| compound | symmetry | measured | method | cell volume per atom [Å^3/atom] |
|---|---|---|---|---|
| paraelectric LiNbO3 | R-3c | volume 10.29 Å³/atom (diffraction) | r²SCAN | 10.6 |
| monoclinic Pb5Cu10Hg3Zn2S20 | C2, No. 5 | - | r²SCAN | 21.6 |
| orthorhombic BaNb2O6 | Pmma, No. 51 | BaNb2O6 (P21/c): volume 13.86 Å³/atom (diffraction) | r²SCAN | 14.1 |
| BaLaAuS3 | Cmcm | - | r²SCAN | 26.1 |
| cubic perovskite SrNbO3 | Pm-3m | SrNbO3 (Pnma): volume 13.07 Å³/atom (diffraction) | r2SCAN+rVV10 | 13.1 |
| orthorhombic Mg2Pt3In | Cmmm, No. 65 | - | r²SCAN | 16.2 |
| hexagonal ZrTaBe4 | P6/mmm, No. 191 | - | r²SCAN | 12.5 |
| orthorhombic CaW15Rh48 | Fmm2, No. 42 | - | r²SCAN | 14.1 |